{"compound": "NiSi2", "space_group": "Fm-3m", "system": "-2.25% uniaxial strain along [001]", "method": "vdW-DF", "density of states within about 0.2 eV of the Fermi level [states/eV per atom]": 0.310, "mean Fermi velocity [10⁵ m/s]": 7.137, "energy relative to the unstrained cell [meV/atom]": 1.327, "uniaxial stress, positive in tension [GPa]": -1.411}
{"compound": "rutile-type SiO2", "method": "PBEsol", "calculated band gap [eV]": 5.32, "measured": "optical gap = 8.75 eV (single crystal, 290 K, optical absorption threshold)"}